When Cd2S3TeZn2 (space group Pmm2) is calculated with HSE06@PBE, the calculated band gap is 1.13 eV.

When zinc-blende GeSi (periodic 1/1 multilayer) is calculated with HSE06, the calculated band gap is 1.15 eV. Measurements on Si0.5Ge0.5 (alloy, amorphous) find an optical gap of 1.43 eV (film, hydrogenated a-Si,Ge:H, about 50 at.% Ge, magnetron sputtered, Tauc plot).

When S2SeTeZn4 (space group P-4m2) (periodic 2/2 multilayer) is calculated with HSE06@PBE, the calculated band gap is 1.78 eV.

We ran PBEsol on HfZrS2TeSe (space group Pm) (1 + 1 superlattice) and found that its calculated band gap is 0.00 eV.

When Ge3S2SeSnTe (space group Pm) (periodic 2/2 multilayer) is calculated with LDA, the calculated band gap is 0.23 eV.

When a 2D sheet of GaInSe2 (parallel-stacked bilayer, Se on top of Se) is calculated with HSEsol, the calculated band gap is 1.97 eV.

When a sheet of GeSc2Se2Te2 is calculated with r²SCAN, the calculated band gap is 0.32 eV.

When S2Se2TaW (space group Pm) is calculated with r2SCAN+D3(BJ), the calculated band gap is 0.00 eV.

When a 2D sheet of PtSSe (parallel-stacked bilayer, S on top of S) is calculated with HSE06, the calculated band gap is 0.93 eV.

When GaPV2 (space group P6_3/mmc) is calculated with SCAN, the calculated band gap is 0.00 eV.

When BiNaTe2 (space group P3m1) is calculated with r²SCAN, the calculated band gap is 1.20 eV.

We ran PBEsol on 2H-indium arsenide and found that its calculated band gap is 0.00 eV. Measurements on InAs (wurtzite, P63mc) find a band gap of 0.48 eV (nanostructure, 10 K, polarized photocurrent spectroscopy).

When AlAsGaP (space group Pm) (periodic 1/1 multilayer) is calculated with PBE, the calculated band gap is 1.17 eV.

When Cs2Na2STe (space group P4mm) (periodic 1/1 multilayer) is calculated with GW (G₀W₀@LDA), the calculated band gap is 3.06 eV.

When a 2D sheet of SeTeW (bilayer, parallel stacking, Te above a hollow site) is calculated with PBE+D3(BJ), the calculated band gap is 0.95 eV.

When Ag2AsBa2Bi (space group P-6m2) (periodic 1/1 multilayer) is calculated with PBE+rVV10L, the calculated band gap is 0.00 eV.

When BaBrP (space group Cc) is calculated with r²SCAN, the calculated band gap is 0.54 eV.

We ran PBE+D3(BJ) on HgS2Zn (space group P3m1) and found that its calculated band gap is 0.45 eV.

We ran LDA on AuBiClN (space group R3m) and found that its calculated band gap is 0.00 eV.

We ran PBE+D3(BJ) on MgZnTe2 (space group P3m1) and found that its calculated band gap is 1.34 eV.

We ran r²SCAN on a 2D sheet of tin diselenide (bilayer, 0° twist, Se atop Sn) and found that its calculated band gap is 0.88 eV.

We ran GW (G₀W₀@PBE) on Ti2Pt2SiGe (space group P-4m2) (1 + 1 superlattice) and found that its calculated band gap is 1.30 eV.

When a sheet of WSSe is calculated with HSE06, the calculated band gap is 2.41 eV.

We ran PW91 on a 2D sheet of indium monosulfide and found that its calculated band gap is 1.84 eV.

When C11b molybdenum disilicide is calculated with LDA, the calculated band gap is 0.00 eV.

When Cu3IrNiPt (space group P3m1) (periodic 2/2 multilayer) is calculated with PBEsol, the calculated band gap is 0.00 eV.

When a 2D sheet of bismuth sulfide (bilayer, parallel stacking, S above subsurface S) is calculated with HSE06+D3(BJ), the calculated band gap is 1.30 eV.

When a 2D sheet of PbSb2Te4 (bilayer, parallel stacking, Te above subsurface Te) is calculated with rev-vdW-DF2, the calculated band gap is 0.39 eV.

We ran LDA on AlGaIn2Sb4 (space group R3m) (periodic 1/1 multilayer) and found that its calculated band gap is 0.00 eV.

We ran r²SCAN on CHf2N (space group P4/mmm) (periodic 1/1 multilayer) and found that its calculated band gap is 0.00 eV.

We ran LDA (VWN) on Fe2NiPt (space group P4/mmm) (periodic 1/1 multilayer) and found that its calculated band gap is 0.00 eV.

We ran r²SCAN on O6SSeSr2 (space group Pm) (periodic 1/1 multilayer) and found that its calculated band gap is 4.34 eV.